GW (G0W0@r²SCAN) predicts that ordered Ge$_{0.5}$Si$_{0.5}$O$_2$ (I$\bar{4}$, No. 82) has a calculated E$_g$^dir of 8.71 eV, a quasiparticle weight at the valence band maximum of 0.81, a QP renormalization factor Z$_{CBM}$ of 0.87, a calculated energy gap including spin-orbit interaction of 8.63 eV and a calculated smallest same-k valence-to-conduction gap with SOC of 8.71 eV. HSE predicts that manganese palladium chloride (Mn$_2$PdCl$_8$) (C2/m, No. 12) has a calculated E$_g$^dir of 1.98 eV. HSE predicts that Am2GeMoO8 (I-4) has a calculated E$_g$^dir of 2.49 eV. HSE predicts that barium calcium bismuth selenide (Ba$_2$Ca$_2$Bi$_2$Se) (I4/mmm, No. 139) has a calculated E$_g$^dir of 0.99 eV, a calculated energy gap including spin-orbit interaction of 0.43 eV and a calculated smallest same-k valence-to-conduction gap with SOC of 0.43 eV. r²SCAN+U+rVV10 gives VBr2 (P-3m1) a calculated E$_g$^dir of 3.07 eV. HSE gives Sr$_2$NH (Fd$\bar{3}$m, No. 227) a calculated E$_g$^dir of 2.51 eV and a calculated energy gap including spin-orbit interaction of 2.51 eV. HSE gives potassium aluminum hydride (KAlH$_4$) (I4$_1$/a, No. 88) a calculated E$_g$^dir of 6.14 eV and a calculated energy gap including spin-orbit interaction of 5.84 eV. HSE gives francium gallium aluminum selenide (Fr$_2$GaAlSe$_4$) (C2, No. 5) a calculated E$_g$^dir of 3.46 eV, a calculated energy gap including spin-orbit interaction of 3.43 eV and a calculated smallest same-k valence-to-conduction gap with SOC of 3.45 eV. HSE predicts that NpTl$_2$O$_2$F$_4$ (C2/m, No. 12) has a calculated E$_g$^dir of 3.90 eV. r²SCAN predicts that calcium bismuth plutonium oxide (CaBiPuO$_6$) (P$\bar{3}$1c, No. 163) has a calculated E$_g$^dir of 1.87 eV and a calculated energy gap including spin-orbit interaction of 1.50 eV. Experiment gives LiCl (Fm-3m) an optical gap of 8.6 eV (lowest absorption peak). Experiment gives LiCl (rock salt, Fm-3m) a band gap of 9.4 eV (mostly low-temperature values). HSE gives wurtzite LiCl a calculated E$_g$^dir of 7.35 eV and a calculated energy gap including spin-orbit interaction of 7.33 eV. GW (G0W0@r²SCAN) gives barium magnesium sulfide (BaMgS$_2$) (Pmmn, No. 59) a calculated E$_g$^dir of 3.98 eV, a quasiparticle weight at the valence band maximum of 0.78, a QP renormalization factor Z$_{CBM}$ of 0.83, a calculated energy gap including spin-orbit interaction of 3.97 eV and a calculated smallest same-k valence-to-conduction gap with SOC of 3.97 eV. HSE gives Y$_2$H$_2$BrCl$_3$ (P3m1, No. 156) a calculated E$_g$^dir of 5.12 eV and a calculated energy gap including spin-orbit interaction of 5.05 eV. HSE predicts that BiZrIrO6 (P-31c) has a calculated E$_g$^dir of 0.75 eV. HSE gives strontium platinum hydride (SrPtH$_3$) (C2/c, No. 15) a calculated E$_g$^dir of 2.38 eV, a calculated energy gap including spin-orbit interaction of 2.07 eV and a calculated smallest same-k valence-to-conduction gap with SOC of 2.23 eV. HSE gives silver copper plutonium chloride (Ag$_2$CuPuCl$_8$) (P$\bar{1}$, No. 2) a calculated E$_g$^dir of 1.37 eV.